Simulation summary

Crystal, Space group, System, expt., Theory, Remark, Result
monoclinic ScCu2AlO4, C2/m, "+1.5% biaxial strain in the (001) plane, other dimensions held", -, SevenNet-l3i5 (machine-learned potential), -, E_strain 6.396 meV per atom; mean in-plane normal stress in the tension-positive convention 5.677 GPa
hcp thulium, -, "+3% biaxial strain in the (0001) plane, other dimensions held", -, PBE, doubtful: the result may have an error that comes from the set-up or the analysis, DOS within ~0.2 eV of EF 11.04 states/eV per atom; average electron speed at the Fermi level 0.336 10⁵ m/s; spin polarisation of the electronic states near the Fermi level -91.41 %
tetragonal ordered In0.5Sc0.5N, P-4m2, -0.5% biaxial strain in the (001) plane, -, PBEsol, -, calculated VBM–CBM gap 1.2 eV
trigonal Ti3GeO8, P3m1, +1% biaxial strain in the (11-20) plane, -, MACE-MPA-0 (machine-learned potential), -, E_strain 1.022 meV per atom; mean in-plane normal stress in the tension-positive convention 0.699 GPa
Ca4Al6O13, I-43m, -2% biaxial strain in the (001) plane, unstrained Ca4Al6O13 (I-43m): volume = 15.12 Å³/atom (diffraction), PBE, -, average volume per atom 15 Å^3/atom
hexagonal Ta2VN3, P-6m2, -, -, r2SCAN, doubtful, DOS within ~0.2 eV of EF 0.053 states/eV per atom
tetragonal LiBiSe2, P4mm, -, -, PBEsol, -, formation enthalpy -0.7 eV per atom
LaBiFe2O6, R3, -, -, PBEsol, -, mass per unit volume 8.156 g cm⁻³; average nearest-neighbour interatomic distance 2.015 angstrom; a 5.473 angstrom; lattice parameter c 13.08 angstrom; average distance from the La site to its 6 nearest neighbors 2.557 angstrom
PbSnO2, -, "ultrathin sheet, +2% uniaxial strain in its plane, at right angles to a shortest lattice vector, other dimensions held", -, MS2, -, mh* (harmonic average over directions) 4.015 mₑ
monoclinic ordered Sn0.4Ge0.6Se, C2/m, +2% biaxial strain in the (001) plane, -, rev-vdW-DF2, -, average volume per atom 26 Å^3/atom
rhombohedral NaMn8O13, R-3, -, -, r2SCAN, -, largest single-site spin moment (m_max) 3.870 Bohr magnetons
trigonal MnVAs2, P-3m1, -, -, LAK, -, total magnetic moment per atom 1.1 μB/atom
rhombohedral Ga3ScO6, R3, -, -, GFN1-xTB (tight binding), -, bulk modulus B0 127 GPa
tetragonal TiSi3O8, P-4m2, Pmm2 order, -, HSE06, -, energy relative to the P-4m2 ordering 0.000 meV per atom
rhombohedral BaHgTe2, R-3m, -, -, PET-MAD-S 1.6 (machine-learned potential), -, lowest zone-center optical phonon frequency (negative if imaginary) 45.28 cm-1
orthorhombic Ti2CoNi3Si6, Amm2, +1% uniaxial strain along [001], -, PBE, -, DOS within ~0.4 eV of EF 0.322 states/eV per atom